Formula, Symmetry, System, expt., Theory, Remark, Result
MgSiN2, R-3m, -, "MgSiN2 (Pna21): smallest direct gap 6.35 eV (film, optical transmittance)", HSE06@PBE, -, calculated Eg^dir 6.664 eV
rubidium lutetium selenide RbLuSe2, No. 166, +3% uniaxial strain along [0001], -, PBE, -, mean ε_trans -0.588 %
Co-Cu compound CoCu3, No. 47, -, -, PBEsol, -, longest Cu–neighbour distance in the first coordination sphere 2.551 Å
Cu2NiAl, Fm-3m, on the lattice of Cu2NiSn, -, PBEsol, -, net spin moment 0.00 μB/atom
alpha-elemental iron, -, -, saturation moment per atom 2.2 μB (bcc), r2SCAN, -, net spin moment 2.64 μB/atom
NbSe2, I41/a, -, "NbSe2 (trigonal prismatic polymorph): band gap 0 eV (a metal, no gap)", PBE, -, calculated energy gap 0.00 eV
rhenium ditelluride, No. 62, -, -, SevenNet-0 (machine-learned potential), doubtful: it includes the strain energy of another functional's geometry, formation energy per atom -0.11 eV per atom
hafnium titanium oxide HfTi3O8, No. 12, +1.5% uniaxial strain along [010], -, GFN1-xTB (tight binding), -, harmonic mean of the directional hole effective masses 0.811 m_0; strain-induced change in total energy 1.714 meV per atom; σ_uniaxial (tensile > 0) 3.684 GPa